{"formula": "ScInAl2N4", "sg": "P-4m2, no. 115", "case": "biaxial ε∥ = +2.4%, (100) plane", "xc": "DSH", "calculated bandgap energy [eV]": 3.03}
{"formula": "Ru5Al2", "sg": "R-3m, no. 166", "case": "in the unit cell of Fe5Al2", "xc": "hybrid DFT (HSE06)", "magnetic moment per atom [μB per atom]": 0.30}
{"formula": "InSiP", "sg": "R3m, no. 160", "xc": "MACE-MPA-0 (machine-learned potential)", "C44 [GPa]": 24.64, "Poisson's ratio (Voigt–Reuss–Hill average)": 0.314, "estimated Vickers hardness (empirical correlation) [GPa]": 4.300, "isotropic aggregate VP [km/s]": 5.192, "isotropic aggregate VS [km/s]": 2.704, "Debye temperature from elastic wave velocities [K]": 309.3}
{"formula": "In5Ge", "sg": "Cmmm, no. 65", "case": "in the unit cell of In5Sn", "xc": "DFT (PBEsol)", "remark": "doubtful: a control may not isolate what it is meant to, or may not be quite as described", "polarization-averaged intraband plasma energy [eV]": 8.248, "direction-averaged ρλ [10⁻¹⁶ Ω m²]": 8.780}
{"formula": "ScRhNiCu", "sg": "F-43m, no. 216", "xc": "mBEEF", "remark": "doubtful: the average over energy may be far from the value at the Fermi level itself, and can even change the other way", "electronic DOS in a window of about ±0.2 eV centered on the Fermi energy [states/eV per atom]": 0.583}
{"formula": "MoPAs", "sg": "Cmc2_1, no. 36", "xc": "DFT (LDA)", "atomic volume [A^3/atom]": 15.3}
{"formula": "SiC", "sg": "P4_2/mnm, no. 136", "xc": "hybrid DFT (HSE06)", "calculated Eg (direct) [eV]": 3.893, "lab value": "SiC (cubic, F-43m): smallest direct gap = 6.0 eV (300 K)"}
{"formula": "ScZrCoZn", "sg": "P4mm", "case": "+4.5% shear strain between [001] and [100]", "xc": "DFT (LDA)", "electronic DOS in a window of about ±0.2 eV centered on the Fermi energy [states/eV per atom]": 0.990, "Fermi-surface average of vF [10⁵ m/s]": 2.545, "largest on-site spin moment [μ_B]": 0.000}
{"formula": "BaLaS2F", "sg": "P4/nmm", "xc": "PET-MAD-S 1.6 (machine-learned potential)", "remark": "without LO-TO splitting", "highest-frequency Γ mode without LO–TO splitting [1/cm]": 368}
{"formula": "Y2RuSi2", "sg": "P4/mbm, no. 127", "xc": "AM05", "formation energy from the elements [eV per atom]": -0.81}
{"formula": "Mg3Cd2O5", "sg": "C2/m, no. 12", "xc": "DFT (PBEsol)", "formation energy from the elements [eV per atom]": -2.02}
{"formula": "Au3SF2", "sg": "Immm, no. 71", "xc": "r2SCAN+D3(BJ)-ATM", "atomic volume [A^3/atom]": 16.8}
{"formula": "KVBr6", "sg": "C2/m, no. 12", "xc": "DFT (r2SCAN)", "atomic volume [A^3/atom]": 33.6}
{"formula": "MgHg2Cd2S5", "sg": "Imm2, no. 44", "xc": "hybrid DFT (HSE06)", "remark": "without LO-TO splitting", "highest-frequency Γ mode without LO–TO splitting [1/cm]": 355}
{"formula": "MgZn2O3", "sg": "P3m1, no. 156", "case": "biaxial ε∥ = +2%, (0001) plane", "xc": "BEEF-vdW", "atomic volume [A^3/atom]": 12.8}
{"formula": "monoclinic NO2", "case": "at a pressure of 4 GPa", "xc": "r2SCAN+D3(BJ)", "unit-cell parameter a [angstrom]": 5.556, "unit-cell parameter b [angstrom]": 4.315, "c lattice constant [angstrom]": 6.065, "crystal density [g cm⁻³]": 2.415, "mean nearest-neighbour distance [angstrom]": 1.183, "shortest bond length from N to its first coordination sphere [angstrom]": 1.182, "lab value": "NO2 (solid, Im-3) at ambient pressure: density = 1.979 g/cm³ (78 K); NO2 (P21/c): a = 5.917, b = 4.758 Å (diffraction, on the paper's own axes)"}
{"formula": "Ba2GeO4", "sg": "I4/mmm, no. 139", "xc": "RS-DDH", "calculated bandgap energy [eV]": 4.80}
{"formula": "SrPdCuGe2", "sg": "I-4m2", "xc": "hybrid DFT (HSE06)", "electronic DOS in a window of about ±0.2 eV centered on the Fermi energy [states/eV per atom]": 0.359, "G_VRH [GPa]": 37.17, "Hill Young's modulus EH [GPa]": 96.74, "C11 [GPa]": 144.6, "C12 [GPa]": 30.52, "C13 [GPa]": 64.33}
{"formula": "Si3GeO8", "sg": "P1", "xc": "DFT (LDA)", "remark": "doubtful: it includes the strain energy of another functional's geometry", "mixing enthalpy with respect to C2 GeO2 and C2 SiO2 [meV/atom]": 8.021}
{"formula": "Zn2Ge3O8", "sg": "C2/m", "xc": "rigid-ion Morse (force field)", "atomic volume [A^3/atom]": 10.4, "lab value": "Zn2Ge3O8 (P4332): volume = 10.65 Å³/atom (diffraction)"}
{"formula": "WNi2Ag", "sg": "P4/mmm, no. 123", "xc": "HSE12+SOC", "calculated bandgap energy [eV]": 0.00}
{"formula": "KSnFI2", "sg": "P2_1/m, no. 11", "xc": "PBEsol+D3", "directionally averaged hole effective mass (harmonic mean) [m_e]": 1.065}
{"formula": "ScCu4Cd", "sg": "F-43m, no. 216", "case": "in the unit cell of ScCu4In", "xc": "hybrid DFT (HSE06)", "calculated bandgap energy [eV]": 0.00}
{"formula": "GaAl3N2As2", "sg": "P3m1, no. 156", "case": "in the unit cell of GaAl3N2P2", "xc": "hybrid DFT (HSE06)", "remark": "without LO-TO splitting", "highest-frequency Γ mode without LO–TO splitting [1/cm]": 752}
{"formula": "MgBi2ZrO6", "sg": "R-3", "xc": "DD-RSH-CAM", "calculated bandgap energy [eV]": 4.46}
{"formula": "KPtO6I", "sg": "P312, no. 149", "xc": "DD-RSH-CAM", "calculated bandgap energy [eV]": 5.85}
{"formula": "Fr2MoAgBr6", "sg": "Fm-3m, no. 225", "xc": "DFT (PBEsol)", "magnetic moment per atom [μB per atom]": 0.30}
{"formula": "Sr2ZnO2Cl2", "sg": "C2/m", "xc": "DD-r2SCANH", "calculated Eg (direct) [eV]": 7.233}
{"formula": "Ba4Si3GeO12", "sg": "P1", "xc": "MACE-MPA-0 (machine-learned potential)", "G_VRH [GPa]": 27.70, "Hill Young's modulus EH [GPa]": 70.59, "maximum phonon frequency at Γ (simulation cell) [1/cm]": 972.1, "mixing enthalpy with respect to P212121 BaSiO3 and P212121 BaGeO3 [meV/atom]": 1.869, "Poisson's ratio (Voigt–Reuss–Hill average)": 0.274, "isotropic aggregate VP [km/s]": 4.514}
{"formula": "KNa2Au3As2", "sg": "R-3m, no. 166", "xc": "PET-OMAD-S (machine-learned potential)", "G_VRH [GPa]": 12.91, "Hill Young's modulus EH [GPa]": 34.27, "C11 [GPa]": 50.67, "C12 [GPa]": 25.63, "C13 [GPa]": 22.49, "C33 [GPa]": 54.82}
{"formula": "Ba2MgCd3Sb4", "sg": "C222", "xc": "MACE-MPA-0 (machine-learned potential)", "maximum phonon frequency at Γ (simulation cell) [1/cm]": 202.0, "mixing enthalpy with respect to I4/mmm BaMg2Sb2 and I4/mmm BaCd2Sb2 [meV/atom]": -3.851}
{"formula": "K2TiNbO6", "sg": "Fm-3m", "xc": "PET-OMAD-S (machine-learned potential)", "isotropic aggregate VP [km/s]": 8.307, "isotropic aggregate VS [km/s]": 4.761, "Debye temperature from elastic wave velocities [K]": 681.5}